{"compound": "α-quartz silicon dioxide", "space_group": "P3221, no. 154", "method": "revPBE", "remark": "doubtful: it includes the strain energy of another functional's geometry", "formation energy [eV per atom]": -2.53, "experiment": "formation enthalpy -910.6 kJ/mol (298.15 K, CODATA key value)"}
{"compound": "AuScO2", "space_group": "P63/mmc", "method": "PBEsol", "formation energy [eV per atom]": -2.27}
{"compound": "rock salt strontia", "space_group": "Fm-3m, no. 225", "method": "SevenNet-0 (machine-learned potential)", "formation energy [eV per atom]": -2.76, "experiment": "formation enthalpy -592.3 kJ/mol (298 K)"}
{"compound": "In5AlAs5P", "space_group": "Pmm2", "method": "r2SCAN", "formation energy [eV per atom]": -0.42}